DFT results

With DFT-PBE, we obtain for Cd2SSe [Cm, No. 8] an energy relative to the Cm order with 44% unlike pairs of 1.217 meV/atom. With PBE+U, we obtain for Sr3PdMnO6 [R-3c] a magnetic moment of 0.00 μB/atom. Calculations on VSnO4 [Pnc2, No. 30] with DFT-PBE yield a volume of 11.2 Å³/atom. Calculations on Sc3Al2InN6 [P-1, No. 2] (P-1-ordered, unlike-pair fraction 43%) with PET-OMAD-S (machine-learned potential) yield a shear modulus (Hill average) of 135.2 GPa, a Young's modulus (Hill average) of 330.4 GPa, a highest zone-centre vibration of the computed cell of 678.1 cm⁻¹, an energy relative to the Cm order of -5.154 meV/atom, a Poisson's ratio (Hill average) of 0.222 and a longitudinal speed of sound in a polycrystal of 8.602 km/s. Calculations on indium monotelluride (InTe) [R3m, No. 160] (biaxially strained by +2.4% in the (0001) plane) with PBE+D3(BJ) yield a lattice constant a of 4.412 Å, a lattice constant c of 25.45 Å, a density of 5.630 g/cm³, a mean distance to the nearest neighbour of 2.831 Å, a shortest distance from Te to its first shell of neighbours of 2.874 Å and a longest distance from Te to its first shell of neighbours of 2.878 Å. In the lab, unstrained InTe (tetragonal, I4/mcm) shows a density of 6.29 g/cm³. Calculations on Li4Cl3Br [C2/m, No. 12] with MACE-MPA-0 (machine-learned potential) yield a volume of 18.2 Å³/atom. Calculations on Cd2ZnTe3 [I-4m2, No. 119] (biaxially strained by -1% in the (001) plane) with PBE+rVV10L yield a calculated band gap of 0.65 eV. Calculations on Mn3PtNi8 [P4/mmm, No. 123] with DFT-PBE yield a volume of 11.8 Å³/atom. With GLLB-SC, we obtain for Tl2TiF6 [P-3m1, No. 164] a calculated smallest direct gap of 5.539 eV. With LAK, we obtain for ScInAl2N4 [P-42m, No. 111] (remark: doubtful: it includes the strain energy of another functional's geometry) a formation energy of -1.19 eV/atom. With DFT-PBEsol, we obtain for ZrTi2N3 [C2/c, No. 15] a volume of 10.2 Å³/atom. Calculations on AlLa [Pm-3m, No. 221] with DFT-r2SCAN (remark: without LO-TO splitting) yield a highest zone-center phonon of 190 cm-1. Calculations on Y2Co3Si5 [C2/c] with DFT-PBE yield a largest spin moment on one atom of 0.320 μB. Calculations on hcp silver [P63/mmc, No. 194] with SevenNet-l3i5 (machine-learned potential) yield a volume of 18.1 Å³/atom. In experiments on it, the volume is 17.81 Å³/atom (diffraction). Calculations on L10 VIr [P4/mmm, No. 123] (biaxially strained by +1.5% in the (001) plane) with DFT-PBE yield a density of states within about 0.2 eV of the Fermi level of 1.151 states/eV per atom, a mean Fermi velocity of 3.981 10⁵ m/s and a mean in-plane stress, positive in tension of 5.040 GPa. Calculations on MoAsBr [R3m, No. 160] (pressurized to 2 GPa) with PBE+D3(BJ) yield a lowest optical phonon at the zone centre (negative if imaginary) of 147.7 cm⁻¹. Calculations on As2AlB3N6 [P3m1, No. 156] with DFT-PBE yield a density of states within about 0.4 eV of the Fermi level of 0.176 states/eV per atom. With DFT (LDA), we obtain for bismuth telluride (Bi2Te3) [R-3m, No. 166] (-2.25% biaxial strain in (0001), no Poisson relaxation) (remark: doubtful: the gap is so narrow that the bands may be inverted) a hole mass (harmonic mean over directions) of 0.041 m_e. When unstrained Bi2Te3 (R-3m) is measured, the hole mass is 0.21 m_e (300 K). Calculations on Zr4Al3C6 [P63/mmc, No. 194] with DFT-r2SCAN yield a formation energy of -0.81 eV/atom. Calculations on Sr2IrNiO6 [I4/m, No. 87] (pressurized to 16 GPa) with DFT-PBE yield a calculated band gap of 0.00 eV. With PET-OMat-S (machine-learned potential), we obtain for ZrTaSiGe [Pmm2] a formation energy of -0.34 eV/atom. With rev-vdW-DF2, we obtain for Ti2NbN3 [C2/m, No. 12] (C2/m-ordered, unlike-pair fraction 50%) a density of states within about 0.4 eV of the Fermi level of 0.419 states/eV per atom. With MACE-MPA-0+D3(BJ) (machine-learned potential), we obtain for InAl2Sb3 [P3m1] a lowest optical phonon at the zone centre (negative if imaginary) of 36.34 cm⁻¹. With PET-OMAD-S (machine-learned potential), we obtain for AlBAsSb [R3m, No. 160] a lowest optical phonon at the zone centre (negative if imaginary) of 73.82 cm⁻¹. Calculations on WRu3O8 [P2/m, No. 10] with PET-MAD-S 1.6 (machine-learned potential) yield a bulk modulus of 223 GPa. With DFT-PBEsol, we obtain for KCo2Se2 [I4/mmm, No. 139] (pressurized to 1.5 GPa) a density of states within about 0.2 eV of the Fermi level of 0.782 states/eV per atom, a spin polarisation near the Fermi level of 33.55 % and a largest spin moment on one atom of 0.889 μB. Measurements on KCo2Se2 (I4/mmm) at ambient pressure find an ordered moment of 0.72 μB (single crystal, for Co, SQUID-VSM magnetisation). Calculations on Ta11Nb2Cr6Fe7 [R-3m, No. 166] with DFT-PBE yield a magnetic moment of 0.34 μB/atom. Calculations on HfO2 [P42/nmc] with WC (remark: doubtful: it includes the strain energy of another functional's geometry) yield an energy relative to the P21/c structure of 40.94 meV/atom. With rigid-ion Morse (force field), we obtain for Ba4SrZr5O15 [Cmmm, No. 65] (biaxially strained by +2.25% in the (001) plane) an energy relative to the unstrained cell of 18.10 meV/atom and a mean in-plane stress, positive in tension of 8.252 GPa. With optB88-vdW, we obtain for GaAlAsSb [Pmm2] a formation energy of -0.32 eV/atom. Calculations on TiNbSi4 [I4/mmm, No. 139] (lattice parameters set to ScNbSi4 values) with WC yield a density of states within about 0.2 eV of the Fermi level of 0.757 states/eV per atom. With DFT (LDA), we obtain for CdGePAs [R3m] (-1% uniaxial strain along [0001]) a density of states within about 0.2 eV of the Fermi level of 0.346 states/eV per atom.